Computed values

crystal & space group & system & theory & remark & result & expt. \\
\hline
Se (elemental selenium) & Pmma & under biaxial strain of -0.75% in the (010) plane & PBEsol & - & average DOS within approximately ±0.2 eV of the Fermi level 0.482 states/eV per atom; ⟨σ∥⟩ (tension positive) -1.018 GPa & - \\
Cd₃SiO & Pm-3m & - & LDA & doubtful & average DOS within approximately ±0.2 eV of the Fermi level 0.432 states/eV per atom & - \\
Cu3AsS4 & Pmn21 & - & PET-OMat-S (machine-learned potential) & - & cell volume per atom 18.6 Å^3/atom & volume = 18.37 Å³/atom (diffraction) \\
Cr₂WMoPb₄O₁₂ & I4/mmm & - & LDA & not the ground state & average DOS within approximately ±0.4 eV of the Fermi level 0.288 states/eV per atom; spin polarisation near the Fermi level 13.51 %; max. atomic spin moment ms 2.332 μB & - \\
Al₂PAs & R3m & under biaxial strain of +1.5% in the (0001) plane & RPBE & - & cell volume per atom 23.2 Å^3/atom & - \\
PdNiGe2 & P21/m & +3% biaxial strain in the (001) plane & LDA & - & longest Ni–X distance (X = first-shell neighbor) 2.940 Å; perpendicular strain ε⊥ along the (001) normal -3.604 % & - \\
W-Mo-Al compound WMo₂Al & Ama2 & uniaxially strained by +2.4% along [001] & LAK & - & average DOS within approximately ±0.2 eV of the Fermi level 0.442 states/eV per atom; E_strained − E_unstrained 7.823 meV per atom; uniaxial normal stress (compression negative) 6.768 GPa & - \\
EuPd2Sn2 & P4/nmm & - & PBEsol & doubtful & average DOS within approximately ±0.2 eV of the Fermi level 1.024 states/eV per atom; spin polarisation near the Fermi level 55.59 % & - \\
Fe-Ni compound Fe₂Ni & C2/m & under biaxial strain of -0.5% in the (001) plane & PBEsol & - & a 12.87 Å; cell length b 2.435 Å; cell length c 4.353 Å; density 8.728 g/cm³; mean nearest-neighbor separation 2.435 Å; shortest Fe–neighbor distance in the first coordination shell 2.435 Å & - \\
In3GaO6 & R3 & +1% biaxial strain in the (0001) plane & PBEsol & - & perpendicular strain ε⊥ along the (0001) normal -0.976 % & - \\
antifluorite rubidium sulphide & Fm-3m & under biaxial strain of -2% in the (001) plane & r2SCAN & without LO-TO splitting & highest optical phonon frequency at Γ 157 1/cm & - \\
wurtzite indium(III) phosphide & P6₃mc & - & HSE06+D3(BJ) & - & computed smallest valence-to-conduction band gap at the same k-point 1.318 eV & InP (P63mc): band gap = 1.42 eV (nanostructure, 300 K, photoluminescence) \\
lithium cobalt manganese nitride (Li₆CoMnN₄) & I222 & under biaxial strain of -0.75% in the (001) plane & PBEsol & doubtful & a 4.596 Å; cell length b 4.716 Å; cell length c 9.399 Å; density 3.449 g/cm³; mean nearest-neighbor separation 1.953 Å; shortest Li–neighbor distance in the first coordination shell 2.002 Å & - \\
wurtzite GaN & P63mc & - & PBE & - & computed smallest valence-to-conduction band gap at the same k-point 2.121 eV & band gap = 3.51 eV (wurtzite, 2 K) \\
NiSi₂ (nickel disilicide) & Fm-3m & - & AM05+SOC & - & average DOS within approximately ±0.2 eV of the Fermi level 0.297 states/eV per atom; avg. Fermi velocity vF 6.498 10⁵ m/s & - \\
potassium lanthanum chromium oxide (KLaCrO₃) & C2 & - & PBE+U & - & max. atomic spin moment ms 3.364 μB & - \\
cadmium zinc selenide (CdZnSe₂) & P-4m2 & - & PBE & - & G_VRH 19.70 GPa; Young's modulus (Voigt–Reuss–Hill average) 52.82 GPa; stiffness matrix element C11 83.56 GPa; stiffness matrix element C12 31.45 GPa; stiffness matrix element C13 48.21 GPa & - \\
Ag-Cu-Al compound AgCu₂Al₂ & R3m & - & SevenNet-l3i5 (machine-learned potential) & - & stiffness matrix element C44 33.16 GPa; Hill-averaged Poisson ratio 0.367; polycrystalline longitudinal sound velocity 4.910 km/s; S-wave velocity of the polycrystalline material 2.251 km/s; θD from the mean sound velocity 309.4 K & - \\
In2GaTe2Se & P3m1 & -4.5% biaxial strain in the (0001) plane & PBEsol & - & a 4.029 Å; cell length c 10.73 Å; density 6.977 g/cm³; mean nearest-neighbor separation 2.895 Å; shortest In–neighbor distance in the first coordination shell 2.859 Å; longest In–X distance (X = first-shell neighbor) 3.042 Å & - \\
hexagonal boron nitride & - & under biaxial strain of -1.2% in the (0001) plane & rev-vdW-DF2 & - & perpendicular strain ε⊥ along the (0001) normal -0.196 % & - \\
zinc-blende magnesium selenide & F-43m & - & PET-MAD-S 1.6 (machine-learned potential) & - & G_VRH 17.41 GPa; Young's modulus (Voigt–Reuss–Hill average) 46.50 GPa; stiffness matrix element C11 60.29 GPa; stiffness matrix element C12 40.41 GPa; stiffness matrix element C44 25.34 GPa & - \\
hexagonal diamond elemental silicon & P6₃/mmc & uniaxially strained by +0.8% along [0001] & HSE06 & - & computed smallest valence-to-conduction band gap at the same k-point 1.800 eV & unstrained Si (phase not stated): smallest direct gap = 3.4 eV (4 K) \\
indium gallium aluminum phosphide (InGa₃Al₂P₆) & P-4m2 & under biaxial strain of -1% in the (110) plane & PBEsol & - & a 3.902 Å; cell length c 16.42 Å; density 3.745 g/cm³; mean nearest-neighbor separation 2.371 Å; shortest Al–neighbor distance in the first coordination shell 2.363 Å; longest Al–X distance (X = first-shell neighbor) 2.363 Å & - \\
titanium telluride (Ti₂Te₃) & P-31c & - & PBEsol & - & average DOS within approximately ±0.4 eV of the Fermi level 0.706 states/eV per atom & - \\